Formula; Symmetry; Case; Functional; Remark; Result; measured
WHfNbO₆; P312; -; r²SCAN; "doubtful: the cells may be in different spin or electronic states, so their differences needn't come from the stated change; without LO-TO splitting"; highest-frequency Γ mode without LO–TO splitting 609 cm-1; -
GeBi₂Te₄; R-3m; -1.2% uniaxial strain along [1-100]; r²SCAN+rVV10; -; "E_strained − E_unstrained 0.879 meV per atom; applied uniaxial stress (σ > 0 for tension) -0.709 GPa"; -
K2Pd2PtTe4; C2/m; -; r²SCAN; doubtful: the cell and its end members may not have kept one structure; excess enthalpy over a mechanical mixture of Fmmm K₂Pt₃Te₄ and Fmmm K₂Pd₃Te₄ -2.087 meV per atom; -
V4WC4; I4/m; -; GGA-PBEsol; -; bulk modulus K 287 GPa; -
HfSiO₄; I4₁/amd; -; r²SCAN; -; atomic volume 10.8 Å^3/atom; volume = 10.73 Å³/atom (diffraction)
Ti₂V₂NiZn; I-4m2; -; HSE; -; formation energy from the elements -0.04 eV per atom; -
CsKSn2O3; C2; -; GGA-PBEsol; -; formation energy from the elements -1.46 eV per atom; -
VWP2; Pmc21; -; HSE; -; calculated energy gap 0.00 eV; -
La₂AuZn; Pm; -; MACE-MPA-0 (machine-learned potential); doubtful; bulk modulus K 50 GPa; -
rock-salt AgBr; -; -; GGA-PBEsol; -; atomic volume 22.9 Å^3/atom; volume = 24.07 Å³/atom (diffraction)
CaMnSe₂O₈; C2/m; on the lattice of CaMnS2O8; r²SCAN0; -; calculated energy gap 5.25 eV; -
BaTiP₂; R-3m; -; r²SCAN; -; formation energy from the elements -1.10 eV per atom; -
RbCaAuS₂; Cmme; -; vdW-DF-C09; doubtful: it relaxed to a cell whose proportions differ from the given one's by over 8%; atomic volume 27.7 Å^3/atom; -
LiCuAl2Se4; I-4; -; PET-MAD-S 1.6+D3(BJ) (machine-learned potential); without LO-TO splitting; highest-frequency Γ mode without LO–TO splitting 389 cm-1; -
L21 TiFe₂Ge; -; -; PET-OMat-S (machine-learned potential); -; formation energy from the elements -0.48 eV per atom; -
WMo₆; R-3m; -; HSE; -; atomic volume 15.5 Å^3/atom; -
Pb₃MgGeTe₅; R3m; on the lattice of Pb3MgSnTe5; HSE; -; calculated Eg (direct) 1.130 eV; -
ordered In₀.₂₅Al₀.₇₅Sb; R3m; -; HISS; -; calculated Eg (direct) 1.754 eV; -
ordered Cd₀.₇₅Mg₀.₂₅Se; R3m; -; HSE12s; -; atomic volume 28.2 Å^3/atom; -
ordered Ti₀.₅Zr₀.₅VSi; I4mm; -; HSE; -; density of states within about 0.2 eV of the Fermi energy 0.403 states/eV per atom; -
AgInTe2; I-42d; -; optB88-vdW; -; atomic volume 35.0 Å^3/atom; volume = 33.02 Å³/atom (diffraction)
Ti2RuMoN4; P-6m2; on the lattice of Ti2NbMoN4; OFR2; -; density of states within about 0.2 eV of the Fermi energy 0.570 states/eV per atom; -
PtCu3Ag2; P-3m1; on the lattice of NiCu3Ag2; HSE; without LO-TO splitting; highest-frequency Γ mode without LO–TO splitting 238 cm-1; -
Sc₂LaNi; P4mm; -; vdW-DF-cx; -; atomic volume 22.4 Å^3/atom; -